Computed values

According to PET-OMAD-S (machine-learned potential), Pt2Mo-type VNi₂ has a volume of 11.0 Å³ per atom. In experiments on VNi2 (Immm), the volume is 11.57 Å³/atom (diffraction).
According to SCAN, orthorhombic yttrium orthotantalate (YTaO₄) (Cmc2₁, #36) (-1.5% uniaxial strain along [001]) has a calculated smallest direct gap of 4.246 eV. Experimentally, unstrained YTaO4 (C2/c) has a band gap of 5.0 eV (transmittance).
At the HSE06 level, CsTl2NbSe4 (I-42m) (on the lattice of CsTl2NbS4) shows a calculated smallest direct gap of 2.713 eV.
According to PBE+U, Li6FeO4 (P1) has a formation energy of -1.91 eV per atom.
At the r²SCAN level, tetragonal AgAuGaBO₄ (I4̄, #82) shows a formation energy of -1.32 eV per atom.
At the optB86b-vdW level, tetragonal CrRh₄NiZn₂ (P4/mmm, #123) shows a density of states within about 0.2 eV of the Fermi level of 1.278 states/eV per atom.
At the r²SCAN level, Ta2Cd (I4/mmm) shows a volume of 18.9 Å³ per atom.
According to PET-MAD-S 1.6 (machine-learned potential), rhombohedral Pd₃In₄ (R3̄m, #166) has a volume of 20.9 Å³ per atom.
At the r²SCAN level, Zr2TiWSi4 (Pm) shows a formation energy of -0.62 eV per atom.
According to r²SCAN-L, rhombohedral B₁₃P₂ (R3̄m, #166) (remark: doubtful: it includes the strain energy of another functional's geometry) has a formation energy of 0.07 eV per atom. Experimentally, it has a formation enthalpy of -167 kJ/mol, or -0.115 eV/atom (298 K).
According to rVV10, C6HBr2N3O6 (C2) (at 3 GPa) has a lowest optical phonon at the zone centre (negative if imaginary) of 51.19 cm⁻¹.
At the r²SCAN+SOC level, tetragonal Ti₂Mo₅ (I4/mmm, #139) shows a density of states within about 0.2 eV of the Fermi level of 0.781 states/eV per atom.
According to optB88-vdW, tetragonal Na₂Sc₂SbCl₅ (I4/mmm, #139) (at 1 GPa) has a calculated band gap of 0.00 eV.
According to PBEsol, monoclinic Pd₄AuCuSn₄ (Pm, #6) (+2.4% uniaxial strain along [010]) has a volume of 18.7 Å³ per atom.
At the vdW-DF-C09 level, MnIr3Al2 (P-3m1) (at 10 GPa) shows a density of states within about 0.2 eV of the Fermi level of 0.339 states/eV per atom, a spin polarisation near the Fermi level of 93.85 % and a largest spin moment on one atom of 3.381 μB.
According to r²SCAN0, triclinic C₁₈H₁₂P₄ (P1̄, #2) (at 1 GPa) has a calculated band gap of 1.80 eV.